DFT results

formula & space group & case & functional & remark & compression modulus [GPa] & expt. \\
\hline
MgCdZn₄S₆ & R3m & - & MACE-MPA-0 (machine-learned potential) & - & 63 & - \\
Sb3AlB2P6 & P31m & - & PET-MAD-S 1.6 (machine-learned potential) & - & 43 & - \\
Hf₃Ti₃N₄ & R32 & - & PET-OMat-S (machine-learned potential) & - & 209 & - \\
Sr₄SeS₃ & Pm3̄m & - & MACE-MPA-0 (machine-learned potential) & - & 46 & - \\
YScInN₃ & Cm & - & PET-OMat-S (machine-learned potential) & - & 160 & - \\
Tl2FBr & P4/mmm & - & DFT (LDA) & - & 36 & - \\
cubic perovskite YAlO₃ & - & - & DFT-PBEsol & - & 215 & YAlO3 (Pnma): bulk modulus = 200.4 GPa \\
NiGe & P6₃/mmc & - & PET-OMat-S (machine-learned potential) & - & 138 & - \\
Mg₃SeTe₂ & P6₃mc & - & DFT-PBE & - & 37 & - \\
CoAg₂Cu & P2/m & - & MACE-MPA-0 (machine-learned potential) & - & 116 & - \\
Hg₃SeTe₂ & P3m1 & cell parameters taken from Cd₃SeTe₂ & DFT-PBE & - & 41 & - \\
MoFePt₂ & Pmmm & - & MACE-MPA-0 (machine-learned potential) & - & 253 & - \\
cubic perovskite PbMoO3 & Pm-3m & on the lattice of BaMoO3 & DFT-r2SCAN & - & 172 & - \\
Rh & Fm3̄m & - & DFT-PBEsol & - & 297 & bulk modulus = 266.5 GPa (300 K) \\
ScAlO3 & R32 & R32 order with 88% unlike pairs & rigid-ion Morse (force field) & - & 237 & ScAlO3 (orthorhombic perovskite, Pnma): bulk modulus = 232 GPa (298 K) \\
Ag & Fm3̄m & - & DFT-PBE & - & 91 & bulk modulus = 100.7 GPa (300 K) \\
TeMoO₆ & P4/mmm & - & SevenNet-0 (machine-learned potential) & - & 174 & - \\
InAlPSb & Pmm2 & - & DFT-PBEsol & - & 60 & - \\
cubic GeTe & Fm3̄m & - & DFT-r2SCAN & - & 52 & GeTe (R3m): bulk modulus = 49.9 GPa \\
In₂Ga₃Al₃N₈ & Pm & - & PET-OMAD-S (machine-learned potential) & - & 170 & - \\
CuAlO₂ & P3m1 & - & MACE-MPA-0 (machine-learned potential) & - & 93 & CuAlO2 (R-3m): bulk modulus = 200 GPa (high-pressure X-ray diffraction) \\
Pb3Si3CGe5 & P3m1 & - & PET-OMat-S (machine-learned potential) & - & 52 & - \\
FeScO3 & R32 & - & MACE-MPA-0 (machine-learned potential) & not the ground state & 173 & - \\
ZB GaAs & - & - & rSCAN & - & 74 & bulk modulus = 75.4 GPa (298 K, adiabatic) \\